DFT results

Formula & Symmetry & Case & measured & Functional & Remark & Volume per atom [Å³/atom] \\
\hline
NbVRh2Pt2Zn2 & C222 & - & - & r²SCAN+D3(BJ)-ATM & - & 14.3 \\
HgSnSe2 & P4/mmm & - & - & rVV10 & - & 26.8 \\
SnPtS3Se & Pm & - & - & vdW-DF2 & - & 24.2 \\
CaO2 & Immm & P = 2.5 GPa & - & DFT-PBEsol & - & 12.3 \\
Sn3PbSi & R3m & - & - & DFT-HSE06 & - & 32.9 \\
TaPt & Cmcm & under biaxial strain of -3% in the (010) plane & - & PET-OMAD-S (machine-learned potential) & - & 15.7 \\
V3Cu2 & I4/mmm & P = 4 GPa & - & r²SCAN+rVV10 & - & 12.2 \\
LaV2CoIr & Cmcm & - & - & DFT-PBEsol & - & 17.1 \\
BaCuBSe3 & C2/m & P = 2 GPa & - & DFT-r2SCAN & - & 23.5 \\
FrInO2 & I-42d & -1% uniaxial strain along [100] & - & DFT-r2SCAN & - & 21.9 \\
ZnSnO3 & Pnma & - & - & DFT-r2SCAN & - & 11.0 \\
MgYCuAsP & Cm & - & - & DFT (LDA) & - & 18.8 \\
Cs3RbNa2Sb2 & P3m1 & - & - & DFT-HSE06 & - & 45.3 \\
HfTiSe4 & P2/m & P = 1 GPa & - & DFT (LDA) & - & 21.0 \\
In2AlBP4 & I-42m & - & - & DFT-PBEsol & - & 20.0 \\
SrAuGa2Sn & Imm2 & - & - & SevenNet-l3i5 (machine-learned potential) & - & 23.9 \\
CdIn4P4Se & R3m & - & - & vdW-DF-cx & - & 26.7 \\
Ga2AlP2As & I-4m2 & - & - & r²SCAN-L & - & 21.1 \\
TaTi2Ru & P4/mmm & - & - & DFT-PBEsol & - & 15.5 \\
YHBrI & P6_3mc & P = 3 GPa & - & rVV10 & - & 22.7 \\
CsKCd2As2 & P-3m1 & - & - & DFT-PBEsol & - & 31.6 \\
ZrAuZn4 & P6/mmm & +1.6% biaxial strain in the (11-20) plane & - & DFT-PBEsol & - & 15.9 \\
SO2 & Aea2 & - & volume 18.45 Å³/atom (143 K, diffraction) & vdW-DF3-opt2 & - & 17.0 \\
Al2SeS & P3m1 & - & - & MACE-MPA-0+D3(BJ) (machine-learned potential) & - & 23.4 \\
Rb2AlH5 & P4/mmm & - & - & SCAN & - & 17.1 \\
LiBrF4 & I-4 & - & - & DFT-PBEsol & - & 16.2 \\
La2NiZnSi2 & Pmm2 & - & - & DFT-PBEsol & doubtful: it relaxed to a cell whose proportions differ from the given one's by over 8% & 20.8 \\
AlCu & Cmmm & - & AlCu (C2/m): volume 14.03 Å³/atom (diffraction) & BEEF-vdW & - & 15.6 \\
Cd5Zn & P-6m2 & - & - & LAK & doubtful: it relaxed to a cell whose proportions differ from the given one's by over 8% & 23.7 \\
NbWMo2 & Imm2 & - & - & DFT-r2SCAN & - & 16.2 \\
WNb2Mo3 & P4/mmm & - & - & DFT-PBEsol & - & 16.0 \\
CdHgTe2 & Pmn2_1 & P = 1 GPa & - & PET-OMat-S (machine-learned potential) & - & 35.7 \\